Calculated properties

When monoclinic Ni2Cu3 in C2/m (-3% isotropic strain within the (001) plane) is calculated with EAM (force field), the average volume per atom is 11.3 Å3/atom. When cubic AlSb in F-43m (-2.4% [110] uniaxial strain) is calculated with r²SCAN, the average volume per atom is 29.1 Å3/atom. In the lab, unstrained AlSb (F-43m) shows a volume of 28.86 Å³/atom (diffraction). We ran GFN1-xTB (tight binding) on orthorhombic TiO2 in Pnma (-3% isotropic strain within the (001) plane) (remark: doubtful: it relaxed to a cell whose proportions differ from the given one's by over 8%) and found that its average volume per atom is 14.1 Å3/atom. In the lab, unstrained TiO2 (P42/mnm) shows a volume of 10.41 Å³/atom (diffraction). When SnSiSe4 in C2 is calculated with SevenNet-l3i5 (machine-learned potential), the average volume per atom is 33.9 Å3/atom. We ran MACE-MPA-0 (machine-learned potential) on RuMo2Si6 in P-3m1 (at 3 GPa) and found that its average volume per atom is 14.6 Å3/atom. When trigonal Al2AsSb in P3m1 is calculated with SevenNet-l3i5 (machine-learned potential), the average volume per atom is 26.9 Å3/atom. When TlBPAs in R3m is calculated with PET-OMAD-S (machine-learned potential), the average volume per atom is 19.7 Å3/atom. When tetragonal TiRuO4 in P-421m is calculated with GGA-PBE, the average volume per atom is 10.7 Å3/atom. When trigonal SiGe3 in P3m1 is calculated with GFN1-xTB (tight binding), the average volume per atom is 23.7 Å3/atom. When In3AlB2N6 in Cm (at 2.5 GPa) is calculated with MACE-MPA-0 (machine-learned potential), the average volume per atom is 11.1 Å3/atom. We ran EAM (force field) on orthorhombic TaTi2Al6 in C222 (at a pressure of 10 GPa) and found that its average volume per atom is 16.0 Å3/atom. We ran GGA-PBE on cubic Bi2TiAlO6 in Fm-3m (at a pressure of 6 GPa) and found that its average volume per atom is 11.3 Å3/atom. We ran GFN1-xTB (tight binding) on trigonal NbSSe in P-3m1 and found that its average volume per atom is 17.0 Å3/atom. When tetragonal BaSrAsCl in P4/mmm is calculated with BLYP, the average volume per atom is 35.3 Å3/atom. We ran GGA-PBE on monoclinic Er2NiSiGe in C2/m and found that its average volume per atom is 18.9 Å3/atom. We ran GGA-PBE on monoclinic Mg5SnO6 in C2/m and found that its average volume per atom is 10.9 Å3/atom. We ran CHGNet 0.3.0+D3(BJ) (machine-learned potential) on AsF5 in I4/m and found that its average volume per atom is 14.0 Å3/atom. Experimentally, AsF5 (P63/mmc) has a volume of 15.42 Å³/atom (diffraction). When orthorhombic CaTiO3 in Amm2 is calculated with rev-vdW-DF2, the average volume per atom is 11.7 Å3/atom. When CaTiO3 (Pnma) is measured, the volume is 11.17 Å³/atom (298 K, diffraction). When β-LiAl (-2% isotropic strain within the (111) plane) is calculated with r²SCAN, the average volume per atom is 15.5 Å3/atom. We ran GGA-PBE on cubic MgTaO3 in Pm-3m and found that its average volume per atom is 12.8 Å3/atom. We ran GGA-PBE on otavite (CdCO3) in R-3c (-2.4% isotropic strain within the (10-10) plane) and found that its average volume per atom is 11.8 Å3/atom. As measured, unstrained CdCO3 (R-3c) has a volume of 11.39 Å³/atom (diffraction). When rhombohedral SnP3 in R-3m (at a pressure of 2 GPa) is calculated with r²SCAN, the average volume per atom is 20.4 Å3/atom. In experiments on SnP3 (R-3m) at ambient pressure, the volume is 20.65 Å³/atom (diffraction). We ran MACE-MPA-0 (machine-learned potential) on tetragonal Sr3Ru2O7 in I4/mmm (-3.6% [001] uniaxial strain) and found that its average volume per atom is 13.4 Å3/atom. Experiment gives unstrained Sr3Ru2O7 (I4/mmm) a volume of 12.96 Å³/atom (diffraction). We ran EAM (force field) on tetragonal Co2FeMg in P4/mmm (remark: doubtful: it relaxed to a cell whose proportions differ from the given one's by over 8%) and found that its average volume per atom is 14.0 Å3/atom. When MgZnO2 in P-6m2 (+1.6% uniaxial strain along [0001]) is calculated with r²SCAN, the average volume per atom is 11.2 Å3/atom. When fcc Sr is calculated with GGA-PBE, the average volume per atom is 54.7 Å3/atom. In experiments on it, the volume is 56.32 Å³/atom (diffraction). We ran optB88-vdW on hexagonal HgTe in P63/mmc and found that its average volume per atom is 29.3 Å3/atom. Measurements on HgTe (F-43m) find a volume of 33.70 Å³/atom (diffraction). We ran PBE+D3(BJ) on monoclinic VSnS4 in P2/m (+1.6% [001] uniaxial strain) and found that its average volume per atom is 19.6 Å3/atom. We ran LDA on monoclinic SrZrC2I2 in Cm and found that its average volume per atom is 23.1 Å3/atom. We ran GGA-PBEsol on cubic MgZnGa4O8 in F-43m and found that its average volume per atom is 10.4 Å3/atom. We ran PET-OMat-S (machine-learned potential) on Al2PAs in P-4m2 and found that its average volume per atom is 22.2 Å3/atom. When orthorhombic Li2AgAuPd2O4 in Pmm2 is calculated with PET-OMat-S (machine-learned potential), the average volume per atom is 12.9 Å3/atom.